* TiTaNb2C4 (No. 119): PET-OMAD-S (machine-learned potential) K0 274 GPa
* FeSeS (No. 31): DFT-PBEsol polycrystalline transverse sound velocity 4.278 km/s, ΘD (elastic) 577.1 K
* Ag2AuGe (No. 216): DFT-PBEsol frequency of the lowest Γ-point optical mode (negative values denote imaginary frequencies) 91.82 cm⁻¹
* zinc-blende LiI (F-43m): DFT-PBEsol (remark: without LO-TO splitting) ω_max(Γ) 269 cm⁻¹; vs expt.: LiI (Fm-3m): highest zone-centre phonon 144 cm⁻¹ (film, far-infrared transmission)
* antifluorite potassium sulphide, external pressure of 6 GPa: DFT-PBEsol computed minimum direct band gap 3.340 eV
* NiB (Cmcm): DFT-PBEsol volume 7.8 Å³/atom; vs expt.: volume 8.02 Å³/atom (diffraction)
* HfZr2NbN4 (P-6m2): DFT-PBEsol elastic tensor component C33 552.4 GPa, elastic tensor component C44 132.6 GPa, polycrystalline Poisson's ratio ν (Hill average) 0.261, aggregate compressional wave velocity VP 7.316 km/s, polycrystalline transverse sound velocity 4.162 km/s, ΘD (elastic) 613.4 K
* Mo6SiGe (No. 200): DFT (LDA) formation enthalpy -0.29 eV per atom
* periclase (magnesium oxide), uniaxially strained by -0.8% along [001]: HSE06@PBE computed minimum direct band gap 6.551 eV; vs expt.: unstrained MgO (rocksalt, Fm-3m): band gap 7.5 eV (approximate value)
* silicon-I, external pressure of 4.5 GPa: GW (G0W0 from PBE) computed electronic band gap 0.99 eV; vs expt.: Si (cubic, Fd-3m) at ambient pressure: band gap 1.12 eV (298 K)
* GaAlN2 (R-3m): DFT-PBEsol K0 248 GPa
* NaCl-type strontium telluride, biaxially strained by +0.8% in the (001) plane: DFT-PBEsol density ρ 4.871 g/cc, mean distance to the closest neighbouring atom 3.301 Å, shortest center-to-vertex distance in the Te coordination polyhedron 3.301 Å, distance from tellurium to the furthest atom in its first coordination sphere 3.334 Å, lattice strain Δd/d0 of the (001) planes -0.193 %; vs expt.: unstrained SrTe (rock-salt, Fm-3m): density 4.83 g/cm³